Simulation summary

Compound & Space group & Case & Method & Calculated band gap [eV] & measured \\
\hline
ZrPt & Pm-3m & - & DFT (LDA) & 0.00 & ZrPt (Cmcm): band gap 0 eV (a metal, no gap) \\
InGa$_{3}$Al$_{3}$Sb$_{7}$ & Cm & - & HSE06@PBE & 1.14 & - \\
In$_{5}$AsSb$_{4}$ & P4/mmm & - & LAK & 0.00 & - \\
Ag$_{6}$ZnSn & Pmm2 & - & PW91 & 0.00 & - \\
W$_{2}$SeTe$_{3}$ & P3m1 & +2.4% equibiaxial strain in (0001) & GW (G0W0@PBEsol) & 0.68 & - \\
La2Ag4TlCd & P4/mmm & +1.8% shear strain between [001] and [110] & DFT-r2SCAN & 0.00 & - \\
cadmium metastannate (CdSnO$_{3}$) & C2/m & keeping the ZnSnO$_{3}$ lattice & LDA+U & 1.36 & unstrained CdSnO3 (Pnma): band gap 3.0 eV (powder) \\
NiPd & Pm$\bar{3}$m & at a pressure of 1.5 GPa & PW91 & 0.00 & - \\
KBH$_{8}$O$_{7}$ & P$\bar{1}$ & - & HSE06@PBE & 6.25 & - \\
cubic pyrochlore lead pyrotantalate & - & at a pressure of 6 GPa & DFT-HSE06 & 2.47 & - \\
WMoSe$_{4}$ & Pmma & +1% equibiaxial strain in (100) & DFT (LDA) & 0.69 & Mo0.5W0.5Se2 (monolayer, P63/mmc): optical gap 1.65 eV (monolayer, 12 K, photoluminescence) \\
BaPbTi$_{2}$O$_{6}$ & Pmm2 & +0.8% equibiaxial strain in (010) & r²SCAN+rVV10 & 2.39 & - \\
Ga$_{3}$N$_{2}$P & P3m1 & +2.4% equibiaxial strain in (0001) & DFT (LDA) & 0.00 & - \\
BeF2 & P6222 & - & GW (G0W0@PBE) & 12.70 & - \\
Bi$_{2}$Se$_{2}$Te & - & sheet & DFT-PBE & 1.09 & - \\
HgZnSe$_{2}$ & P3m1 & - & PBE0 & 1.33 & - \\